Compound & Space group & System & Functional & Remark & Result & observed \\
\hline
La2Rh3Ge & R-3m & (0001) in-plane biaxial strain of -3% & optB88-vdW & - & N(E) within ~0.2 eV of EF 0.566 states/eV per atom & - \\
BaMg2O3 & Immm & (100) in-plane biaxial strain of -0.8% & HSE & - & calculated energy gap 4.77 eV & - \\
Nb5Fe & P4/mmm & - & SevenNet-l3i5 (machine-learned potential) & - & elastic stiffness constant C44 26.08 GPa; Poisson's ratio (Voigt–Reuss–Hill average) 0.429; longitudinal sound velocity vl (polycrystalline) 5.250 km s⁻¹; transverse sound velocity vt of the polycrystalline aggregate 1.856 km s⁻¹; Debye temperature from elastic constants 244.0 K & - \\
La3Zn2 & I4/mmm & - & r²SCAN & without LO-TO splitting & highest optical phonon frequency at Γ 117 1/cm & - \\
Mo2Ni & I4/mcm & - & r²SCAN & - & N(E) within ~0.2 eV of EF 0.975 states/eV per atom & - \\
TiSe2 & Fd-3m & - & GFN1-xTB (tight binding) & - & calculated energy gap 0.00 eV & TiSe2 (1T, normal state (1x1x1), P-3m1): band gap 0.08 eV (300 K, ARPES) \\
Sr2PtZn & R3m & - & MACE-MPA-0 (machine-learned potential) & - & atomic volume 33.5 Å3/atom & - \\
AgHg2GaTe4 & I-42m & (001) in-plane biaxial strain of +2.4% & r²SCAN & - & wavenumber of the lowest-lying optical phonon at the Brillouin zone centre (negative if imaginary) 23.13 1/cm & - \\
SrCaAl & P4/nmm & - & HSEsol & - & atomic volume 35.3 Å3/atom & - \\
LiNbO3-type ZnTiO3 & - & - & HSE & - & calculated energy gap 4.61 eV & ZnTiO3 (R-3): band gap 3.1 eV \\
Ta2AlC MAX phase & P63/mmc & - & BEEF-vdW & - & N(E) within ~0.2 eV of EF 0.343 states/eV per atom & - \\
Sc2TiN3 & I4/mmm & - & GGA-PBEsol & - & calculated energy gap 0.00 eV & - \\